DFT results

formula & space group & case & measured & functional & remark & result \\
\hline
hexagonal TaCsTe3 (10-10) surface & P6_3/mmc & 20.7-Å-thick slab & - & WC & - & N(E) within ~0.2 eV of E_F 0.410 states/eV per atom \\
orthorhombic SnGeSi14 & Amm2 & - & - & DFT (PBEsol) & doubtful: the gap is so narrow that the bands may be inverted & m_e* 0.30 m₀ \\
In2Te3 & Cm & - & In2Te3 (sphalerite, F-43m): band gap 1.04 eV & r²SCANh & - & calculated E_g 1.1 eV \\
trigonal ZnCd2S3 & P3m1 & Zn-site Mn (Mn_Zn), site fraction 1/4 & - & HSE06 hybrid DFT & - & calculated largest E_g near the Fermi energy 2.221 eV; calculated highest occupied to lowest unoccupied eigenvalue gap 2.221 eV; net spin magnetisation per cell 5 Bohr magnetons; highest spin magnetic moment among all atomic sites 4.480 Bohr magnetons \\
trigonal MoHfCN & P3 & Mo-site W (W_Mo) (6-fold site), site fraction 1/9 & - & RPBE & doubtful: it includes the strain energy of another functional's geometry & substitution energy -0.1 eV \\
CuPt-ordered Ga2PAs & - & neutral As interstitial (As_i), periodic cell with 28 atoms & - & revPBE+D3(BJ) & - & calculated highest occupied to lowest unoccupied eigenvalue gap 0.000 eV \\
orthorhombic In2ScYN4 & Pmmm & - & - & DFT (PBE) & - & calculated highest occupied to lowest unoccupied eigenvalue gap 0.067 eV \\
CoNi2Si6 & Immm & - & - & DFT (PBEsol) & - & a 3.777 Å; b-axis lattice constant 5.348 Å; c 11.31 Å; mass density 5.011 g/cm3; average distance from each atom to its closest neighbor 2.301 Å; mean nearest-neighbour (NN) distance of nickel for a coordination number of 8 2.320 Å \\
monoclinic Ga6TeSe5 & Cm & neutral Ga monovacancy (V_Ga) (site 6 of 6), periodic cell with 36 atoms & - & PBE+D3(BJ) & - & average outward relaxation of the first-neighbor shell around the defect -0.341 Å; maximum host-atom displacement Δr_max 1.185 Å \\
Mg3Cd3Se4S2 & Cm & - & - & MACE-MPA-0 (machine-learned potential) & - & ΔH_f -1.0 eV/atom \\
hcp Cu (0001) surface & - & 8.4-Å-thick slab & - & PW91 & - & N(E) within ~0.2 eV of E_F 0.313 states/eV per atom \\
monoclinic PtMnS4 & P2/m & atomically thin sheet, 2 layers thick & - & LDA (VWN)+U & - & highest spin magnetic moment among all atomic sites 3.425 Bohr magnetons \\
tetragonal YLaP2O8 & I-4m2 & neutral O monovacancy (V_O) (site 1 of 2), 36-atom supercell, elemental reference states & - & MACE-MPA-0 (machine-learned potential) & - & defect formation enthalpy ΔH_f 5.1 eV \\
rutile SnO2 (100) surface & - & 9.7-Å-thick slab & SnO2 (rutile, P42/mnm): electron affinity 4.5 eV (approximate, from conduction band minimum versus vacuum) & DFT (PBE) & - & electron affinity χ 6.5 eV \\
rhombohedral CdAu & R-3m & - & - & DFT (PBEsol) & - & N(E) within ~0.2 eV of E_F 0.304 states/eV per atom; mean Fermi velocity ⟨v_F⟩ 12.01 10⁵ m/s \\
baddeleyite-type TiO2 (001) surface & - & 4.9-Å-thick slab & TiO2 (P42/mnm): ionisation energy 7.36 eV (single crystal, (001) face, photoelectron spectroscopy) & HSE06 hybrid DFT & - & valence band maximum below the vacuum level 8.5 eV \\